Simulation summary

FeCo₂PdNi₄ [Pmmm, No. 47] by PBEsol → V/N 11.1 Å³ per atom
4H-Ag [P63/mmc], (11-20) surface, 8.6 Å film by HSE03 → theoretical E_gap 0.00 eV; vs observed: bulk Ag (Fm-3m): band gap = 0 eV (a metal, no gap)
haradaite (SrVSi₂O₇), phosphorus on the oxygen site (site 4 of 4), sublattice concentration 1/28 by vdW-DF2 (remark: doubtful: it includes the strain energy of another functional's geometry) → substitution energy E_sub 6.37 eV
YScCu [I4mm, No. 107], (110) surface plane, 11.7 Å thick layer by SOGGA → theoretical E_gap 0.00 eV
Sc₃Ir₂In₃ [P6̄2m, No. 189], neutral indium vacancy, 24-atom cell, μ_i = μ_i(pure element) by SevenNet-0 (machine-learned potential) → defect formation enthalpy ΔH_f 1.06 eV
LaY₂Ni₄Zn₂ [C2/m, No. 12], (010) surface plane, 4.1 Å thick layer by HSE06 → theoretical E_gap 0.00 eV
Sc3ZrCo8 [R3m] by PBEsol (remark: doubtful: the cells may be in different spin or electronic states, so their differences needn't come from the stated change) → DOS near E_F (about ±0.4 eV) 1.285 states/eV per atom
Co₄PtNi₄ [I4/mmm, No. 139], (110) surface plane, 5.3 Å thick layer by r2SCAN → average nearest-neighbor distance 2.473 Å, film thickness measured between the outermost atomic centers 3.620 Å, closest atom–atom distance 2.426 Å
Ta6MoC7 [C2/m], Sc substituting for Ta (site 1 of 3), 1 in 18 by PBEsol → substitution energy E_sub -0.83 eV
Mg2Ga3AlO8 [C2/m], neutral O vacancy (next to 2 Ga and 2 Mg), 28-atom cell, from the pure elements by PBEsol → defect formation enthalpy ΔH_f 5.02 eV
Ag₄CdGe₂S₇ [Cc, No. 9], tin on the germanium site (site 2 of 2), sublattice concentration 1/4 by PET-OMAD-S (machine-learned potential) → substitution energy E_sub -0.02 eV
LaSnBi₂ [C2/m, No. 12] by PET-OMat-S (machine-learned potential) → V/N 30.4 Å³ per atom
TaMoSe₄ [Pmma, No. 51], 2D slab, thickness of 4 layers by rVV10 → WF 5.58 eV
Ag₂MnCr₂S₆ [C2/m, No. 12], (010) surface plane, 10.2 Å thick layer by r2SCAN → largest atomic spin magnetic moment 3.299 Bohr magnetons
CdP2 [Pna21], Fe substituting for Cd, 1 in 8 by r2SCAN+rVV10 → substitution energy E_sub 0.90 eV
Ag₄AlInGa₂S₈ [C2/m, No. 12] by r2SCAN → mean interatomic distance between indium and its 6 nearest neighbouring atoms 2.576 Å, mean interatomic distance between aluminum and its 6 nearest neighbouring atoms 2.429 Å
Sc₂InN₃ [C2/c, No. 15], neutral indium-on-scandium antisite defect (site 2 of 2), 36-atom cell, μ_i = μ_i(pure element) by r2SCAN → defect formation enthalpy ΔH_f 4.64 eV
Sc₃SiSe [P2₁/m, No. 11], (100) surface plane, 14.9 Å thick layer by HSE06 → theoretical E_gap 0.00 eV
Hf7ZrFe2Ni2As4 [Cm] by PET-OMat-S (machine-learned potential) → polycrystalline shear wave velocity 2.498 km s⁻¹, Debye temperature Θ_D from the average sound velocity 320.2 K
Sr₅Ca₂ [C2/m, No. 12], neutral strontium vacancy (site 3 of 3), calcium-rich, 28 atoms/cell by HSE06 (remark: doubtful: it includes the strain energy of another functional's geometry) → defect formation enthalpy ΔH_f 1.09 eV
ZrNbW₄ [F4̄3m, No. 216], tantalum on the zirconium site, sublattice concentration 1/4 by PET-MAD-S 1.6 (machine-learned potential) → substitution energy E_sub 0.26 eV
ordered Ba₀.₂₅Sr₀.₇₅O₂ [Immm, No. 71] by r2SCAN+D3(BJ) → reciprocal of the direction-averaged inverse hole effective mass 2.541 m_0
SrInAlGe₂ [P3m1, No. 156] by HSE12s → DOS near E_F (about ±0.2 eV) 0.062 states/eV per atom
PtSe₂ [R3̄m, No. 166] by r2SCAN+D3(BJ) → V/N 22.5 Å³ per atom; vs observed: PtSe2 (P-3m1): volume = 20.18 Å³/atom (diffraction)